Simulation summary

crystal & symmetry & system & measured & theory & mean atomic volume [Å³/atom] \\
\hline
SiO2 & P6222 & -1% biaxial strain in the (11-20) plane & unstrained SiO2 (P6222): volume = 13.23 Å³/atom (diffraction) & r²SCAN+D4 & 14 \\
ordered Cd$_{0.8}$Hg$_{0.2}$Se & I-4m2 & biaxial ε$_{∥}$ = +1%, (100) plane & - & DFT-PBEsol & 29 \\
AuAg$_{3}$In & R3m & biaxial ε$_{∥}$ = -0.75%, (0001) plane & - & DFT (r2SCAN) & 19 \\
PdNiSi$_{2}$ & Pmn2$_{1}$ & - & - & DFT-PBEsol & 13 \\
GaTaC$_{2}$ & P6$_{3}$mc & - & - & DFT-PBEsol & 13 \\
GePbCSn & P3m1 & - & - & PET-OMat-S (machine-learned potential) & 23 \\
MgTaNbO$_{6}$ & P-42$_{1}$m & - & - & MACE-MPA-0 (machine-learned potential) & 12 \\
PdNi & Fd-3m & - & - & DFT-PBEsol & 13 \\
Cd3S2Se & I4/mmm & - & - & SevenNet-0 (machine-learned potential) & 22 \\
Fe$_{3}$CoP$_{4}$O$_{16}$ & Pm & - & - & PBE+U & 12 \\
CuZnO$_{2}$ & P3m1 & - & - & DFT-PBE & 12 \\
Au & R-3m & - & Au (Fm-3m): volume = 16.88 Å³/atom (293 K, diffraction) & MACE-MPA-0 (machine-learned potential) & 18 \\